Q: What does LDA give for AgHgSI (space group Pmma) (ε_biax = +0.8% in the (001) plane)?
A: The orientationally averaged effective hole mass (harmonic average) is 1.209 m_0.

Q: What does r2SCAN give for Ru3Al2Si (space group Cmmm) ((100)-plane biaxial strain: +4.5%, cell clamped out of plane)?
A: The avg. NN distance r_NN is 2.593 Å, the shortest center-to-vertex distance in the Si coordination polyhedron is 2.583 Å and the largest Si–ligand distance in the first coordination shell is 2.600 Å.

Q: What does HSE06 give for CsLuTe2 (space group P6_3/mmc)?
A: The formation energy is -1.54 eV per atom.

Q: What does PET-OMAD-S+D3(BJ) (machine-learned potential) give for HfSnSe4 (space group P-3m1)?
A: The mean atomic volume is 23.4 Å³/atom.

Q: What does HSE06 give for AgIn2LaBi2 (space group P-3m1) (remark: doubtful: it includes the strain energy of another functional's geometry)?
A: The formation energy is -0.25 eV per atom.

Task: estimate the PBEsol result for GdHgGa (space group P63/mmc) (+2% uniaxial strain along [1-100]).
Answer: mean lateral strain ε_lat -0.617 %

Q: What does PBEsol give for CdTlSbS (space group R3m)?
A: The single-crystal elastic constant C33 is 73.61 GPa, the single-crystal elastic constant C44 is 13.00 GPa, the VRH Poisson's ratio is 0.351, the v_L (polycrystal) is 3.153 km s⁻¹, the polycrystalline transverse sound velocity is 1.512 km s⁻¹ and the θ_D from the mean sound velocity is 161.4 K.

Q: What does SCAN give for LiMgFeO3 (space group Imm2) (remark: doubtful: it includes the strain energy of another functional's geometry)?
A: The formation energy is -2.33 eV per atom.

Q: What does PBEsol+SOC give for Ti2Ag2CoCuAl2 (space group P-4m2)?
A: The net magnetization is 0.04 μB per atom.

Q: What does LDA give for In7AlSb8 (space group Amm2) (remark: doubtful: it includes the strain energy of another functional's geometry)?
A: The formation energy is -0.08 eV per atom.

Task: estimate the HSE06 result for SnHg3S4 (space group P-43m) ((001)-plane biaxial strain: +2%, cell clamped out of plane).
Answer: avg. NN distance r_NN 2.639 Å, shortest center-to-vertex distance in the Sn coordination polyhedron 2.789 Å and largest Sn–ligand distance in the first coordination shell 2.789 Å

Task: estimate the HSE06 result for CuCrO4 (space group Cmcm).
Answer: maximum atom-resolved spin moment 0.780 μ_B

Task: estimate the rVV10 result for C14H4S12 (space group P-1) (ε_biax = -3% in the (001) plane) (remark: doubtful).
Answer: orientationally averaged effective hole mass (harmonic average) 1.465 m_0

Task: estimate the AM05 result for CdSnZn2Te4 (space group Ama2) (remark: doubtful: it includes the strain energy of another functional's geometry).
Answer: ΔE relative to the I-4 configuration 4.344 meV per atom

Q: What does PBEsol give for trigonal BaSi2 (space group P-3m1)?
A: The formation energy is -0.44 eV per atom.
Experiment gives BaSi2 (Pnma) a formation enthalpy of -140 kJ/mol, or -0.484 eV/atom (powder, Knudsen effusion vapour pressures).

Q: What does r2SCAN give for Fe4Ni2GaPb (space group P-4m2)?
A: The net magnetization is 1.37 μB per atom.

Q: What does SCAN+rVV10 give for YTa7O19 (space group P-6c2) (+1.5% biaxial strain in the (0001) plane, other dimensions held)?
A: The calculated band-gap energy is 3.61 eV.

Task: estimate the r²SCAN+rVV10 result for Hf2TaVS8 (space group P3m1).
Answer: density of electronic states g(E) within roughly 0.4 eV on either side of the Fermi level 0.332 states/eV per atom, spin polarization P close to the Fermi level 52.18 % and maximum atom-resolved spin moment 1.297 μ_B

Q: What does r2SCAN give for AlGa4NP4 (space group R3m) ((0001)-plane biaxial strain: -4.5%, cell clamped out of plane)?
A: The calculated band-gap energy is 0.44 eV.

Q: What does PBEsol give for Hf2TiPd2Ni2Sb4 (space group Pm)?
A: The formation energy is -0.58 eV per atom.

Task: estimate the r2SCAN result for Sn2Cd2SeTe3 (space group I4/mmm).
Answer: formation energy -0.36 eV per atom

Task: estimate the PBEsol result for InGaO3 (space group P6_1).
Answer: average electron effective mass 0.32 m_0

Task: estimate the r2SCAN result for MgPb3TeSe3 (space group Pm) (remark: doubtful: it includes the strain energy of another functional's geometry).
Answer: formation energy -0.76 eV per atom

Task: estimate the HSE06 result for c-Hf3N4.
Answer: calculated E_g^dir 1.953 eV
In experiments on Hf3N4 (I-43d), the band gap is 1.8 eV (cubic Th3P4 type, nearly direct; spectroscopy combined with theory, soft X-ray spectroscopy).

Task: estimate the PBEsol result for Fe2Mn (space group C2/m).
Answer: incompressibility 233 GPa

Task: estimate the PBEsol result for In3S4 (space group Fd-3m) ((001)-plane biaxial strain: +2%, cell clamped out of plane) (remark: doubtful).
Answer: E_strain 7.131 meV per atom

Q: What does r2SCAN give for beta-CsPbI3?
A: The incompressibility is 16 GPa.
Experimentally, CsPbI3 (orthorhombic Pnma) has a bulk modulus of 27.7 GPa (298 K, synchrotron XRD).

Q: What does HSE06 give for Hf2PtGe (space group P2_1/m)?
A: The mean atomic volume is 19.0 Å³/atom.

Q: What does PBEsol give for NbMoAlC (space group P-3m1)?
A: The incompressibility is 198 GPa.

Task: estimate the HSE06+BSE result for C4H6 (space group C2/m).
Answer: lowest direct exciton binding energy 2.259 eV, lowest bright exciton energy 4.239 eV and n at 589 nm including e–h interaction 1.777

Task: estimate the r2SCAN result for Y4AgZn (space group P4/mmm).
Answer: unit cell dimension a 3.578 Å, unit-cell edge length c 12.67 Å, mass density 5.413 g/cc and avg. NN distance r_NN 3.095 Å

Q: What does HSE06 give for Zr6C2N (space group P-31m)?
A: The density of electronic states g(E) within roughly 0.2 eV on either side of the Fermi level is 0.674 states/eV per atom.